Simulation summary

- Mg3S2O12Se [#62]: r2SCAN average volume per atom 11.7 Å3/atom
- zirconium tin oxide (ZrSnO3) [#14]: r2SCAN formation energy per atom -2.77 eV/atom
- ScZr2V3N3 [P4/mmm]: r2SCAN maximum local magnetic moment 1.28 μ_B, saturation magnetic polarisation Js 0.03 T, magnitude of the spin polarisation P at the Fermi energy 24 %, min(E_non-FM) − EFM -110 meV per magnetic atom
- FeGe3 [P-1]: r2SCAN formation energy per atom 0.25 eV/atom
- Al5LiAs4TeSe [#26]: r2SCAN+rVV10 calculated density 3.76 g cm⁻³, energy of cohesion 3.89 eV/atom
- potassium gallium oxide (KGaO2) [#61]: r2SCAN B0 67 GPa
- osmium zinc gallium silicide (Os4ZnGa6Si) [#3], (110) facet: r2SCAN (remark: may be polar) surface energy γ 1.75 J/m2
- Na16Li4H2(CH3)(CN2)8(NH2) [P1]: derived from HSE06, and from the study of self-trapping (r2SCAN+rVV10, with the carrier's self-interaction removed), with any spin-orbit correction calculated conduction band minimum relative to the small hole polaron level, with any spin-orbit correction to Eg 1.66 eV
- As18H16S22 [#2]: DD-RSH-CAM with spin-orbit coupling calculated excess of the smallest direct bandgap over the fundamental bandgap at the DD-RSH-CAM level 0.00 eV
- Li2CdSnS4 [C2]: r2SCAN+rVV10 average volume per atom 23.2 Å3/atom; vs experiment: Li2CdSnS4 (Pmn21): volume = 22.48 Å³/atom (296 K, diffraction)
- nickel zinc gallium nitride (Ni12Zn3GaN3) [#166]: r2SCAN B0 209 GPa
- lanthanum palladium silicide (LaPd3Si) [#99], (110) facet: PBEsol surface energy γ 1.42 J/m2